DFT results

r²SCAN predicts that Ag1 Au3 Pd4 Sc4 (space group Imm2, No. 44) has a volume of 18 Å³ per atom. PBEsol gives La1 N1 Ni1 O1 (space group Pmmm, No. 47) a volume of 13 Å³ per atom. HSE06 predicts that Cd3 Mg1 Te4 (space group P-43m, No. 215) has a volume of 35 Å³ per atom. PET-MAD-S 1.6 (machine-learned potential) gives Al3 Cu2 (space group P-3m1, No. 164) (uniaxial [11-20] strain of +2%) a volume of 15 Å³ per atom. rSCAN predicts that Cs2 Te1 (space group Fm-3m, No. 225) has a volume of 60 Å³ per atom. LDA predicts that Cu1 Ga2 Pt1 (space group I-4m2, No. 119) has a volume of 14 Å³ per atom. In experiments on Ag2 La1 Si2 (I4/mmm), the volume is 19.63 Å³/atom (diffraction). r²SCAN gives Ag2 La1 Si2 (space group Fmmm, No. 69) a volume of 20 Å³ per atom. r²SCAN predicts that Co1 Cu6 Ni2 Pt3 (space group C2/m, No. 12) has a volume of 13 Å³ per atom. PBEsol gives Ge1 Hf2 O8 Pb1 (space group Cmm2, No. 35) a volume of 12 Å³ per atom. When HfB2 (P6/mmm) is measured, the volume is 9.90 Å³/atom (diffraction). LDA predicts that AlB2-type HfB2 has a volume of 10 Å³ per atom. PET-OMAD-S (machine-learned potential) gives As1 Co4 Ni4 P3 (space group I4mm, No. 107) (P = 5 GPa) a volume of 11 Å³ per atom. When Pt3Ag (Pm-3m) is measured, the volume is 14.83 Å³/atom (diffraction). PET-OMat-S (machine-learned potential) predicts that L12 Pt3Ag (space group Pm-3m) has a volume of 16 Å³ per atom. As measured, unstrained S1 Sn1 (Pnma) has a volume of 24.19 Å³/atom (diffraction). rev-vdW-DF2 predicts that S1 Sn1 (space group P3m1, No. 156) ((0001) in-plane biaxial strain of -0.75%) (remark: doubtful: it relaxed to a cell whose proportions differ from the given one's by over 8%) has a volume of 27 Å³ per atom. LDA gives Ba1 Mg3 O4 (space group Cmmm, No. 65) a volume of 12 Å³ per atom. SevenNet-0 (machine-learned potential) predicts that Br2 Ca1 H4 O2 (space group C2/m, No. 12) has a volume of 20 Å³ per atom. r²SCAN predicts that HgCd2Te3 (space group Pmn21) has a volume of 35 Å³ per atom.